Simulation summary

| formula | symmetry | case | method | remark | E_vac − E_VBM [eV] | observed |
|---|---|---|---|---|---|---|
| gallium(III) selenide | - | slab model of the (010) surface, thickness of about 12 Å, with substitution of the outermost Se by Te | PBEsol | - | 5.25 | - |
| HP3-silicon disulfide (110) surface | - | 12.0 Å thin film | PBE | - | 6.77 | - |
| GaP | R-3m | (11-20) surface, 7.8 Å film | PBE+D3(BJ) | - | 5.15 | GaP (F-43m): ionisation energy = 6.01 eV |
| monoclinic Ge₂N₄Sn (010) surface | P2₁/m, monoclinic | 8.1 Å thin film | PBE+D3 | - | 5.86 | - |
| orthorhombic InN₅Sc₂Y₂ (010) surface | Immm, orthorhombic | 7.0 Å thin film | LDA | - | 4.05 | - |
| monoclinic MoTe₄W | C2/m, monoclinic | free-standing 2D crystal, 1 monolayer | HSE06@PBE | - | 4.87 | - |
| monoclinic AlGaO₃ (100) surface | - | 20.9 Å thin film | HSE06@PBE | - | 8.13 | - |
| hexagonal lithium bismuthide (0001) surface | P6₃/mmc, hexagonal | 17.0 Å thin film | r2SCAN+D3(BJ) | - | 3.13 | Li3Bi (Fm-3m): ionisation energy = 3.6 eV (photoemissive threshold) |
| FeOCl-type zirconium nitride bromide | - | free-standing 2D crystal, 2L | LDA | - | 6.32 | - |
| ZrO2 | - | (100) film, about 8 Å thick | PBEsol | - | 7.38 | - |
| hexagonal cadmium sulfide (101̄0) surface | - | 14.3 Å thin film | PBE+D3(BJ) | - | 6.04 | CdS (P63mc): ionisation energy = 7.26 eV (photoemission) |
| orthorhombic Al₄As₅Ga (100) surface | Imm2, orthorhombic | 4.0 Å thin film | PBE | - | 5.63 | - |
| trigonal Bi₂CaMg₂ (112̄0) surface | P3̄m1, trigonal | 9.5 Å thin film | r2SCAN | - | 4.26 | - |
| orthorhombic Mo₂SSe₃ | Pmn2₁, orthorhombic | free-standing 2D crystal, 1 monolayer | r2SCAN+rVV10 | doubtful | 5.86 | - |
| monoclinic Cd₂Se₃TeZn₂ (010) surface | Cm, monoclinic | 4.2 Å thin film | PBE0@PBE | - | 6.79 | - |
| BiSb₃Se₄Te₂ | - | free-standing 2D crystal | r2SCAN | - | 5.80 | - |
| wurtzite CdTe | P63mc | (11-20) surface, 11.5 Å film | LDA | - | 5.48 | CdTe (F-43m): ionisation energy = 5.78 eV |
| monoclinic BRbSe₃ (010) surface | P2₁/c, monoclinic | 12.3 Å thin film | HSE06@PBE | - | 4.37 | - |
| trigonal Br₆MgSn₂ (101̄0) surface | P3̄1m, trigonal | 6.1 Å thin film | vdW-DF-C09 | - | 5.86 | - |
| 2H-GeSi (101̄0) surface | - | d_slab = 16.9 Å, hydrogen termination | AM05 | - | 4.15 | - |
| cubic magnesium telluride (001) surface | Fm3̄m, cubic | 9.0 Å thin film | HSEsol | - | 5.52 | - |
| InAlN2 | Pmn21 | (100) surface, 8.2 Å film | PBEsol | - | 5.44 | - |
| trigonal CdS₂Zn (112̄0) surface | P3m1, trigonal | 7.9 Å thin film | PBE+D3 | - | 6.11 | - |
| orthorhombic Hg₂Te₃Zn (010) surface | Imm2, orthorhombic | 13.7 Å thin film | HSE06 | - | 5.45 | - |